{"formula": "Au4 Ca3 Sn2 Zn2", "sg": "P-3m1, trigonal", "xc": "DFT (r2SCAN)", "volume [Å³ per atom]": 23.2}
{"formula": "Ca1 P2 Pt4", "sg": "P4_2/mnm, tetragonal", "xc": "DFT (r2SCAN)", "volume [Å³ per atom]": 16.2}
{"formula": "B3 Ir3 Ni1", "sg": "R-3, rhombohedral", "xc": "DFT (r2SCAN)", "volume [Å³ per atom]": 10.9}
{"formula": "Ca3 Ir4 Si4", "sg": "I-43m, cubic", "xc": "DFT (r2SCAN)", "volume [Å³ per atom]": 18.6, "expt.": "volume 18.55 Å³/atom (diffraction)"}
{"formula": "Ta2BS", "sg": "P63/mmc", "xc": "DFT (r2SCAN)", "volume [Å³ per atom]": 14.0}
{"formula": "C1 Ga1 Ru2 Sc1", "sg": "Cmcm, orthorhombic", "xc": "DFT (r2SCAN)", "volume [Å³ per atom]": 14.1}
{"formula": "Mo2 Pd1 Rh9", "sg": "P4/mmm, tetragonal", "xc": "DFT (r2SCAN)", "volume [Å³ per atom]": 14.1}
{"formula": "Li2SrSiSe4", "sg": "I-42m", "xc": "DFT (r2SCAN)", "volume [Å³ per atom]": 23.7}
{"formula": "Ca1 Cu1 Ni1", "sg": "Imma, orthorhombic", "xc": "DFT (r2SCAN)", "volume [Å³ per atom]": 15.8}
{"formula": "Ca2ScPt4Ge3", "sg": "P-4m2", "xc": "DFT (r2SCAN)", "volume [Å³ per atom]": 19.1}
{"formula": "Ca3Zn11", "sg": "Immm", "xc": "DFT (r2SCAN)", "volume [Å³ per atom]": 18.1}
{"formula": "Ac2Pu2O7", "sg": "Fd-3m", "xc": "DFT (r2SCAN)", "volume [Å³ per atom]": 16.6}
{"formula": "Cr3 Rh4 Ru1", "sg": "I4/mmm, tetragonal", "xc": "DFT (r2SCAN)", "volume [Å³ per atom]": 13.6}
{"formula": "F6 Ga1 Rh1", "sg": "R-3, rhombohedral", "xc": "DFT (r2SCAN)", "volume [Å³ per atom]": 11.6}
{"formula": "Au6 Bi2 Ca1", "sg": "P3m1, trigonal", "xc": "DFT (r2SCAN)", "volume [Å³ per atom]": 21.4}
{"formula": "Br4 F1 Fr5", "sg": "I4, tetragonal", "xc": "r²SCAN+rVV10", "volume [Å³ per atom]": 45.2}
{"formula": "Al1 V15", "sg": "Pm-3m, cubic", "xc": "DFT (r2SCAN)", "volume [Å³ per atom]": 13.5}
{"formula": "Ca2 Cu1 In8", "sg": "P4/mmm, tetragonal", "xc": "DFT (r2SCAN)", "volume [Å³ per atom]": 24.3}
{"formula": "Au3 Sb1 Sn1", "sg": "P2_1/m, monoclinic", "xc": "r²SCAN+rVV10", "volume [Å³ per atom]": 23.9}
{"formula": "C16H16CuN4O8", "sg": "P-1, triclinic", "xc": "r²SCAN+rVV10", "volume [Å³ per atom]": 9.0, "expt.": "volume 9.43 Å³/atom (293 K, diffraction)"}
{"formula": "C14H12F2MgO6", "sg": "P2_1/c, monoclinic", "xc": "r²SCAN+rVV10", "volume [Å³ per atom]": 9.8}
{"formula": "Rb2LiCmCl6", "sg": "Fm-3m", "xc": "r²SCAN+rVV10", "volume [Å³ per atom]": 27.8}
{"formula": "La7Ge3", "sg": "P63mc", "xc": "DFT (r2SCAN)", "volume [Å³ per atom]": 32.2}
{"formula": "La2Rh3SnGe4", "sg": "P-4m2", "xc": "DFT (r2SCAN)", "volume [Å³ per atom]": 19.7}
{"formula": "Al3 In2 Rh1 Sc3", "sg": "P-62m, hexagonal", "xc": "DFT (r2SCAN)", "volume [Å³ per atom]": 19.4}
{"formula": "Au1 Ba1 Mg2", "sg": "Cmcm, orthorhombic", "xc": "DFT (r2SCAN)", "volume [Å³ per atom]": 28.5}
{"formula": "Ca2 Ru1 Sn3", "sg": "P6_3/mmc, hexagonal", "xc": "DFT (r2SCAN)", "volume [Å³ per atom]": 23.3}
{"formula": "Cr5 Se2 Te6", "sg": "C2/m, monoclinic", "xc": "DFT (r2SCAN)", "volume [Å³ per atom]": 24.5}
{"formula": "Au3 Mg3 Zn2", "sg": "Immm, orthorhombic", "xc": "DFT (r2SCAN)", "volume [Å³ per atom]": 16.9}
{"formula": "Ba2 Li1 Te5 U1", "sg": "Cmc2_1, orthorhombic", "xc": "r²SCAN+rVV10", "volume [Å³ per atom]": 35.3}
{"formula": "Hf1 K2 S6 Sc2", "sg": "C2/m, monoclinic", "xc": "DFT (r2SCAN)", "volume [Å³ per atom]": 24.7}
{"formula": "As2 Pb1 Se4", "sg": "R-3m, rhombohedral", "xc": "r²SCAN+rVV10", "volume [Å³ per atom]": 24.5}